First-principles data

Formula & Symmetry & System & Theory & Remark & Theoretical E$_{g}$ [eV] & experiment \\
\hline
HfMoS$_{5}$ & I4mm, tetragonal & - & DFT (PBE) & - & 0.00 & - \\
ordered GeTe$_{0.5}$Se$_{0.5}$ & - & two-dimensional crystal, ε = +2% along the shortest lattice translation, zero transverse strain & rSCAN & doubtful: the k-points may have missed a band edge, or a crossing of bands & 1.07 & - \\
Ga$_{2}$AlN$_{3}$ & P3m1, trigonal & biaxially strained by +2% in the (11-20) plane, cell otherwise fixed & HSE06@PBE & - & 3.35 & Ga2AlN3 (alloy, P63mc): band gap = 4.09 eV (film, photoluminescence peak) \\
ZnIn$_{2}$S$_{2}$Se$_{2}$ & Cmm2, orthorhombic & - & HSEsol & - & 1.97 & - \\
TiO2 & P42/nmc & - & DFT (PBE) & - & 2.45 & TiO2 (phase not stated): band gap = 3.05 eV (at T above 800 K) \\
RbLaS2 & R-3m, No. 166 & biaxially strained by -1% in the (0001) plane & HSE06@PBE & - & 3.50 & RbLaS2 (R-3m): band gap = 3.84 eV (doped, band edge in photoluminescence excitation) \\
LaCuMo2O6 & P4/mmm & - & r²SCAN+D3(BJ) & - & 0.00 & - \\
ordered Hf$_{0.75}$Zr$_{0.25}$O$_{2}$ & Pmm2, orthorhombic & - & HSE06@PBE & - & 6.38 & - \\